Simulation summary

PET-OMAD-S (machine-learned potential) run on rock-salt GaN in Fm-3m finished: longitudinal acoustic velocity (polycrystalline average) = 7.827 km s⁻¹, polycrystalline shear wave velocity = 4.573 km s⁻¹, elastic-constant Debye temperature TD = 715.2 K [experiment: GaN (P63mc): longitudinal speed of sound 7.799 km/s (single crystal, average of measured single-crystal elastic constants), transverse speed of sound 4.444 km/s (single crystal, average of measured single-crystal elastic constants), Debye temperature 600 K (298 K)]
PBE run on L12 Pt3Fe in Pm-3m (remark: not the ground state) finished: longitudinal acoustic velocity (polycrystalline average) = 4.396 km s⁻¹, polycrystalline shear wave velocity = 2.216 km s⁻¹, elastic-constant Debye temperature TD = 300.5 K
PBE run on cubic Ag2O finished: longitudinal acoustic velocity (polycrystalline average) = 3.241 km s⁻¹, polycrystalline shear wave velocity = 0.495 km s⁻¹, elastic-constant Debye temperature TD = 63.68 K [experiment: Debye temperature 90 K]
MACE-MPA-0 (machine-learned potential) run on cesium silver aluminum fluoride Cs2AgAlF6 in Fm-3m finished: longitudinal acoustic velocity (polycrystalline average) = 3.321 km s⁻¹, polycrystalline shear wave velocity = 1.440 km s⁻¹, elastic-constant Debye temperature TD = 187.1 K
r2SCAN run on rock-salt SnSe in Fm-3m finished: longitudinal acoustic velocity (polycrystalline average) = 4.010 km s⁻¹, polycrystalline shear wave velocity = 2.315 km s⁻¹, elastic-constant Debye temperature TD = 254.4 K [experiment: SnSe (Pnma): longitudinal speed of sound 2730 m/s (ultrasonic pulse echo), transverse speed of sound 1.25 km/s (ultrasonic pulse echo); SnSe (orthorhombic distorted rock salt, Pnma): Debye temperature 188 K (300 K)]
SevenNet-0 (machine-learned potential) run on Zn3Mn in Pm-3m (remark: not the ground state) finished: longitudinal acoustic velocity (polycrystalline average) = 3.592 km s⁻¹, polycrystalline shear wave velocity = 1.579 km s⁻¹, elastic-constant Debye temperature TD = 221.2 K
PET-OMat-S (machine-learned potential) run on antifluorite Ir2P finished: longitudinal acoustic velocity (polycrystalline average) = 4.880 km s⁻¹, polycrystalline shear wave velocity = 2.223 km s⁻¹, elastic-constant Debye temperature TD = 305.5 K
PET-MAD-S 1.6 (machine-learned potential) run on cubic perovskite PbMoO3 finished: longitudinal acoustic velocity (polycrystalline average) = 5.455 km s⁻¹, polycrystalline shear wave velocity = 2.484 km s⁻¹, elastic-constant Debye temperature TD = 357.4 K
EAM (force field) run on TiMoPt4 in F-43m finished: longitudinal acoustic velocity (polycrystalline average) = 4.175 km s⁻¹, polycrystalline shear wave velocity = 1.884 km s⁻¹, elastic-constant Debye temperature TD = 250.6 K
PET-OMat-S (machine-learned potential) run on rock-salt InN in Fm-3m finished: longitudinal acoustic velocity (polycrystalline average) = 5.758 km s⁻¹, polycrystalline shear wave velocity = 3.327 km s⁻¹, elastic-constant Debye temperature TD = 466.5 K [experiment: InN (wurtzite, P63mc): Debye temperature 660 K (calorimetric, calorimetry)]
SevenNet-l3i5 (machine-learned potential) run on copper chromium vanadium sulfide CuCr4VS8 in F-43m (remark: not the ground state) finished: longitudinal acoustic velocity (polycrystalline average) = 5.927 km s⁻¹, polycrystalline shear wave velocity = 2.990 km s⁻¹, elastic-constant Debye temperature TD = 382.3 K
SevenNet-l3i5 (machine-learned potential) run on cubic BaTiO3 in Pm-3m finished: longitudinal acoustic velocity (polycrystalline average) = 7.053 km s⁻¹, polycrystalline shear wave velocity = 4.088 km s⁻¹, elastic-constant Debye temperature TD = 572.5 K [experiment: BaTiO3 (P4mm): longitudinal speed of sound 5.5 km/s (sample density 5.6 g/cm3), transverse speed of sound 3.16 km/s (ceramic, poled, 90° cut to poling axis)]
MACE-MPA-0 (machine-learned potential) run on europium cadmium oxide Eu3CdO4 in Pm-3m finished: longitudinal acoustic velocity (polycrystalline average) = 4.533 km s⁻¹, polycrystalline shear wave velocity = 2.590 km s⁻¹, elastic-constant Debye temperature TD = 341.6 K
SevenNet-0 (machine-learned potential) run on cobalt zinc carbide Co3ZnC in Pm-3m finished: longitudinal acoustic velocity (polycrystalline average) = 6.190 km s⁻¹, polycrystalline shear wave velocity = 3.106 km s⁻¹, elastic-constant Debye temperature TD = 474.3 K
PET-OMat-S (machine-learned potential) run on L12 PdNi3 in Pm-3m finished: longitudinal acoustic velocity (polycrystalline average) = 5.488 km s⁻¹, polycrystalline shear wave velocity = 2.860 km s⁻¹, elastic-constant Debye temperature TD = 416.2 K
WC run on cubic Mg2Ge finished: longitudinal acoustic velocity (polycrystalline average) = 5.967 km s⁻¹, polycrystalline shear wave velocity = 3.740 km s⁻¹, elastic-constant Debye temperature TD = 440.5 K [experiment: Debye temperature 492 K (single crystal, from elastic constants)]
PET-OMat-S (machine-learned potential) run on Fe in Fm-3m finished: longitudinal acoustic velocity (polycrystalline average) = 5.185 km s⁻¹, polycrystalline shear wave velocity = 3.335 km s⁻¹, elastic-constant Debye temperature TD = 500.6 K [experiment: Fe (Im-3m): longitudinal speed of sound 5900 m/s, or 5.9 km/s (298 K); Fe (bcc, Im-3m): transverse speed of sound 3.236 km/s (polycrystal); Fe (phase not stated): Debye temperature 472 K (from elastic constants, T to 0 K)]
EAM (force field) run on TiTaMoAl in F-43m finished: longitudinal acoustic velocity (polycrystalline average) = 4.774 km s⁻¹, polycrystalline shear wave velocity = 2.227 km s⁻¹, elastic-constant Debye temperature TD = 287.5 K
SevenNet-0 (machine-learned potential) run on L12 ScPd3 in Pm-3m finished: longitudinal acoustic velocity (polycrystalline average) = 4.579 km s⁻¹, polycrystalline shear wave velocity = 2.067 km s⁻¹, elastic-constant Debye temperature TD = 274.4 K
EAM (force field) run on Al in Fm-3m finished: longitudinal acoustic velocity (polycrystalline average) = 6.359 km s⁻¹, polycrystalline shear wave velocity = 3.085 km s⁻¹, elastic-constant Debye temperature TD = 404.5 K [experiment: longitudinal speed of sound 6320 m/s (acoustic wave velocities), transverse speed of sound 3.13 km/s (at 5 MHz), Debye temperature 428 K (compiled low-temperature limit)]
PET-OMat-S (machine-learned potential) run on NiInSn intermetallic in F-43m finished: longitudinal acoustic velocity (polycrystalline average) = 3.935 km s⁻¹, polycrystalline shear wave velocity = 2.076 km s⁻¹, elastic-constant Debye temperature TD = 253.9 K
PBE run on indium aluminum oxide InAlO3 in Pm-3m finished: longitudinal acoustic velocity (polycrystalline average) = 6.849 km s⁻¹, polycrystalline shear wave velocity = 3.645 km s⁻¹, elastic-constant Debye temperature TD = 557.8 K
MACE-MPA-0 (machine-learned potential) run on ScCo3C in Pm-3m finished: longitudinal acoustic velocity (polycrystalline average) = 6.219 km s⁻¹, polycrystalline shear wave velocity = 3.270 km s⁻¹, elastic-constant Debye temperature TD = 491.1 K
SevenNet-l3i5 (machine-learned potential) run on cubic Laves phase LuAl2 finished: longitudinal acoustic velocity (polycrystalline average) = 4.520 km s⁻¹, polycrystalline shear wave velocity = 2.390 km s⁻¹, elastic-constant Debye temperature TD = 295.9 K [experiment: Debye temperature 384 K (calorimetric, low-temperature heat capacity)]